Computed values

| Compound | Space group | System | experiment | Method | Remark | Result |
|---|---|---|---|---|---|---|
| ScAlInTe4 | Imma | - | - | PET-MAD-S 1.6 (machine-learned potential) | - | transverse speed of sound in a polycrystal 1.883 km/s; elastic Debye temperature 199.1 K |
| L12 AuCu3 | Pm-3m | Cd dopant on a Cu site (Cd_Cu), 1 in 24 | - | DFT-r2SCAN | doubtful | density of states within about 0.4 eV of the Fermi level 0.286 states/eV per atom |
| Sr4PbO6 | R-3c | - | - | MN15 | - | median energy of the optical transitions 11.20 eV |
| LaPdIn4 | P21/m | Cd dopant on an In site (Cd_In) (6-fold site), 1 in 16 | - | DFT-PBEsol | - | substitution energy 0.08 eV |
| Sr2HgP2 | Cmc21 | neutral Sr vacancy (9-fold site), 30-atom cell | - | DFT-r2SCAN | doubtful: the result may have an error that comes from the set-up or the analysis | mean outward shift of the defect site's first shell of neighbours -0.114 Å |
| GaAl4N5 | Immm | - | - | PET-OMAD-S (machine-learned potential) | - | lowest optical phonon at the zone centre (negative if imaginary) 167.7 cm⁻¹ |
| Ga6S6Te2Se | C2/m | - | - | rev-vdW-DF2 | - | volume 21.1 Å³/atom |
| Cr4VTe8 | P-3m1 | Sn dopant on a Cr site (Sn_Cr) (8-fold site), 1 in 8 | - | DFT-PBEsol | - | density of states within about 0.4 eV of the Fermi level 0.578 states/eV per atom; spin polarisation near the Fermi level 58.93 %; net spin moment of the cell 22.84 μB; largest spin moment on one atom 2.933 μB |
| AtCl3 | Cmc21 | - | - | optB88-vdW | - | theoretical band gap 1.17 eV |
| La2W3O12 | C2/c | Cd dopant on a La site (Cd_La), 1 in 4 | - | DFT-r2SCAN | doubtful: the cell isn't fully relaxed | substitution energy 9.51 eV |
| Ca3Zn4 | Immm | - | - | MACE-MPA-0 (machine-learned potential) | without LO-TO splitting | highest zone-center phonon frequency 161 cm-1 |
| Sc3AuIn2 | P4/mmm | Sn dopant on an In site (Sn_In), 1 in 8 | - | r²SCAN+SOC | - | density of states within about 0.4 eV of the Fermi level 0.781 states/eV per atom |
| LaYRh2Ge4 | C2/m | Sn dopant on a Ge site (Sn_Ge) (site 2 of 3), 1 in 16 | - | DFT-HSE06 | - | density of states within about 0.4 eV of the Fermi level 0.296 states/eV per atom |
| Zr2O | P-31m | - | - | DFT-r2SCAN | - | density of states within about 0.4 eV of the Fermi level 0.434 states/eV per atom |
| CsGdS2 | R-3m | neutral Cs vacancy (V_Cs), 28-atom cell, from the pure elements | - | DFT-r2SCAN | - | formation energy 3.37 eV |
| ZrSSe | P2/m | neutral S vacancy (V_S), 24-atom cell | undoped ZrSSe (alloy, P-3m1): band gap = 1.32 eV (optical absorption) | HSE06+D3(BJ) | doubtful: the moment doesn't fit the electron count, so bands are partly filled on this k-mesh | theoretical widest gap near the Fermi level 1.341 eV; theoretical gap between filled and empty levels 0.000 eV; net spin moment of the cell 1 μB; largest spin moment on one atom 0.162 μB |